As measured, CuScS2 (P3m1) has a band gap of 1.8 eV (optical absorption). CuScS2 (R-3m) was studied in HSE06, where its computed band gap E_g equals 2.40 eV.
Within HSE06, Rb2Pd3Se4 (Fddd) is found to have a computed band gap E_g of 1.62 eV.
Within HSE06, monoclinic Ba3P14 (P2_1/c) is found to have a computed band gap E_g of 2.45 eV.
Within HSE06, ScInTe3 (R3m) is found to have a computed band gap E_g of 1.25 eV.
monoclinic Ti2K6O7 (P2_1/c) was studied in GW (G0W0 from r2SCAN), where its computed band gap E_g equals 5.95 eV.
Within HSE06, rhombohedral BiSbSeBr (R-3m) is found to have a computed band gap E_g of 0.10 eV.
Within HSE06, rock salt-derived NbMg2N3 (C2/m) is found to have a computed band gap E_g of 1.78 eV.
AgGeSiP3 (Cm) was studied in HSE06, where its computed band gap E_g equals 0.32 eV.
LuAM (LuAM) was studied in r2SCAN0, where its computed band gap E_g equals 6.91 eV.
Within HSE06+D3, Bi3In5Se12 (Ia-3d) is found to have a computed band gap E_g of 2.02 eV.
monoclinic HgAg2GeS4 (Pc) was studied in DD-RSH-CAM with spin-orbit coupling, where its computed band gap E_g equals 1.93 eV.
Within r2SCAN+rVV10, triclinic HgAg2GeTeS3 (P1) is found to have a computed band gap E_g of 0.87 eV.
SiSe (Pmna) was studied in HSE06, where its computed band gap E_g equals 1.10 eV.
Within HSE06, orthorhombic CuYSrS3 (Pnma) is found to have a computed band gap E_g of 2.23 eV.
Li4PbO4 (Cmcm) was studied in HSE06, where its computed band gap E_g equals 3.00 eV.
Within DD-r2SCANH, alpha-beryllium hydride (Ibam) is found to have a computed band gap E_g of 8.28 eV.
Measurements on Mg0.5Zn0.5O (alloy) find a band gap of 4.5 eV (film). Within HSE06, MgZnO2 (R-3m) is found to have a computed band gap E_g of 4.46 eV.
In experiments on Mg2GeO4 (spinel, Fd-3m), the optical gap is 5.1 eV (film, spectroscopic ellipsometry). Within r2SCAN+rVV10, α-magnesium orthogermanate is found to have a computed band gap E_g of 4.33 eV.
Within HSE06, triclinic Sm3BO3S3 (P-1) (remark: 4f levels left out) is found to have a computed band gap E_g of 2.34 eV.
Within r2SCAN0, monoclinic HfPrF7 (P2_1) (remark: 4f levels left out) is found to have a computed band gap E_g of 10.42 eV.
When BiTaO4 (P-1) is measured, the band gap is 2.77 eV (powder, UV-visible diffuse reflectance). Within HSE06, β-bismuth tantalate is found to have a computed band gap E_g of 4.17 eV.
rhombohedral Rb2GeTeO6 (R3) was studied in r2SCAN, where its computed band gap E_g equals 3.52 eV.
monazite-type strontium selenate was studied in HSE06+D3, where its computed band gap E_g equals 6.18 eV.
Within r2SCAN, inverse Heusler RhFe2Ge is found to have a computed band gap E_g of 0.00 eV.